IrCuAl2 in P4/mmm, -3% biaxial strain in the (100) plane, other dimensions held / PET-OMat-S (machine-learned potential) / lowest optical phonon frequency at Γ (imaginary shown as negative): 131.1 cm⁻¹
WGe3O8 in C2, No. 5 / DFT (PBEsol) / calculated direct gap E_g,dir: 1.059 eV
ordered GaTe0.5Se0.5 in P-6m2, No. 187 / PBE+D3(BJ) (remark: without LO-TO splitting) / maximum zone-center phonon frequency (no LO-TO splitting): 293 cm⁻¹
TcO3 in Pm-3m, No. 221 / DFT (PBE) (remark: doubtful) / mean NN distance: 1.880 Å / avg. NN distance at the Tc site (6 neighbors): 1.880 Å
WMoP2As2 in Cm, No. 8 / DFT (PBEsol) / V/N: 15.6 Å³ per atom
Al4NbC4 in P-3m1 / RPBE / density of states within about 0.4 eV of the Fermi energy: 0.138 states/eV per atom
CdSnO2 in P4/nmm, No. 129, external pressure of 3 GPa / DFT (LDA) / conduction-band effective mass: 0.59 m_0
Y2In3N5 in R-3m / AM05 / formation energy from the elements: -0.75 eV/atom
TiIr2Al in P4/mmm, No. 123 / MACE-MPA-0 (machine-learned potential) / formation energy from the elements: -0.91 eV/atom
rhombohedral Bi / MS2 / density of states within about 0.4 eV of the Fermi energy: 0.203 states/eV per atom
SnGeSeTe in Amm2, -2.25% biaxial strain in the (001) plane / DFT (PBEsol) / unit cell dimension a: 5.786 Å / unit-cell parameter b: 5.811 Å / lattice constant c: 17.89 Å / density: 6.589 g cm⁻³ / mean NN distance: 2.799 Å / minimum first-shell coordination distance d_min of Se: 2.652 Å
GaAlPSb in Pm, No. 6 / DFT (PBE) / V/N: 25.1 Å³ per atom
WS3 in Cmce, No. 64 / DFT (PBEsol) / density: 4.747 g cm⁻³ / mean NN distance: 2.202 Å / unit cell dimension a: 8.216 Å / unit-cell parameter b: 11.71 Å / lattice constant c: 8.143 Å / mean radius of the first coordination shell around the sulfur site: 2.515 Å
As2Se3, 2D form / DFT (PBEsol) / valence band maximum below the vacuum level: 5.30 eV
ordered Sn0.5Si0.5O2 in F-43m, No. 216 / DFT (r2SCAN) / calculated direct gap E_g,dir: 3.486 eV
In2GaPAs2 in P3m1, No. 156 / DFT (PBEsol) / lowest optical phonon frequency at Γ (imaginary shown as negative): 45.37 cm⁻¹
Ti3VO8 in Cmmm, No. 65, (001) biaxial strain, ε = +2.4% / WC (remark: doubtful) / density of states within about 0.4 eV of the Fermi energy: 0.292 states/eV per atom / spin polarization near E_F: 82.29 %
Zr10AlSi6Sn in P-31m, No. 162 / SevenNet-l3i5 (machine-learned potential) / V/N: 18.9 Å³ per atom
BaCaSn2O6 in P4/mmm, No. 123, keeping the BaPbSn2O6 lattice / HSE06@PBE / calculated electronic band gap: 2.27 eV
MnVNP in Cc, No. 9, (001) biaxial strain, ε = -1.6% / DFT (LDA) / V/N: 10.4 Å³ per atom
BiInSb4Te9, sheet, +1.6% biaxial strain in its plane / HSE06@PBE / calculated electronic band gap: 0.77 eV
3C-Ag, external pressure of 1.5 GPa / PET-MAD-S 1.6 (machine-learned potential) / V/N: 17.2 Å³ per atom; vs expt.: Ag (Fm-3m) at ambient pressure: volume 17.06 Å³/atom (diffraction)
ordered Si0.5Ge0.5O2 in P2_1/c, No. 14, (001) biaxial strain, ε = +2.25% / DFT (PBE) / conduction-band effective mass: 0.32 m_0
ordered Ge0.9Si0.1 in R3m, No. 160, +1% uniaxial deformation along [11-20] / Tersoff (force field) / elastic strain energy: 0.971 meV/atom / applied uniaxial stress (σ > 0 for tension): 1.413 GPa
LiPSe2 in P4/mmm, No. 123 / WC (remark: without LO-TO splitting) / maximum zone-center phonon frequency (no LO-TO splitting): 378 cm⁻¹
1T-TiSe2 in P-3m1, -1% biaxial strain in the (0001) plane / rev-vdW-DF2 (remark: doubtful: the average over energy may be far from the value at the Fermi level itself, and can even change the other way) / density of states within about 0.2 eV of the Fermi energy: 0.340 states/eV per atom
Y2ScInN4 in R3m / DFT (PBE) / calculated direct gap E_g,dir: 1.500 eV
Pt3Cd3Zn2 in Pmm2, No. 25 / DFT (PBEsol) / formation energy from the elements: -0.20 eV/atom
TiMo in Cmmm, No. 65, external pressure of 12 GPa / DFT (LDA) / V/N: 14.3 Å³ per atom
InAl2As3 in P3m1, No. 156 / SevenNet-l3i5 (machine-learned potential) / lowest optical phonon frequency at Γ (imaginary shown as negative): 52.39 cm⁻¹
elpasolite (K2NaAlF6), (111) biaxial strain, ε = +2% / PET-MAD-S 1.6 (machine-learned potential) / V/N: 13.5 Å³ per atom; vs expt.: unstrained K2NaAlF6 (Fm-3m): volume 13.36 Å³/atom (diffraction)
ordered Ga0.8Al0.2P in I-4m2, No. 119 / DFT (r2SCAN) (remark: without LO-TO splitting) / maximum zone-center phonon frequency (no LO-TO splitting): 465 cm⁻¹